Computed values

LuScNiO4 in I4mm by MACE-MPA-0 (machine-learned potential) → mean atomic volume 11.4 Å³ per atom
ordered Mg₀.₅Zn₀.₅O in Ima2, #46, uniaxial strain ε = +2.25% along [010] by rigid-ion Morse (force field) → total energy per atom referenced to zero strain 1.460 meV/atom, tension-positive uniaxial stress 1.688 GPa
WTiN in P3m1, #156, in the TiWC lattice by PBEsol → ab-plane ρ × λ 10.17 10⁻¹⁶ Ω m², ρλ along the c-axis 9.089 10⁻¹⁶ Ω m²
PtPdS₂ in Pmm2, #25 by PBEsol → calculated band gap 0.00 eV
Cu₂NiCoTi₄ in P4mm, #99, biaxially strained by +1.2% in the (110) plane by SevenNet-l3i5 (machine-learned potential) → total energy per atom referenced to zero strain 3.702 meV/atom, average in-plane normal stress (+ tensile, − compressive) 3.444 GPa
ditungsten carbide in P3̄1m, #162 by rSCAN → N(E) within ~0.2 eV of EF 0.545 states/eV per atom
TiGe in P3̄m1, #164 by r2SCAN → formation enthalpy 0.11 eV atom⁻¹
CrW₄N₅ in I4/m, #87, at a pressure of 3 GPa by r2SCAN (remark: doubtful) → spin polarisation near the Fermi level 29.29 %
Sn₄Ge₃Si₅ in Cm, #8, at a pressure of 6 GPa by PET-MAD-S 1.6 (machine-learned potential) → mean atomic volume 24.7 Å³ per atom
NiAs-type SnPt in P6₃/mmc, #194 by PBEsol → mean atomic volume 20.0 Å³ per atom; vs experimental value: volume 19.81 Å³/atom (diffraction)
Sn₆AgCuAu₄ in P3m1, #156, uniaxial strain ε = +0.5% along [0001] by PBEsol → strain averaged over the two transverse directions -0.144 %
Ag₃Na₃P₂ in Pmmm, #47 by PBEsol → ρ 3.841 g/cm³, mean distance to the closest neighbouring atom 2.599 Å, length of lattice vector a 4.811 Å, b 5.012 Å, lattice constant c 8.149 Å, mean distance between the Ag site and its first-shell neighbors 2.709 Å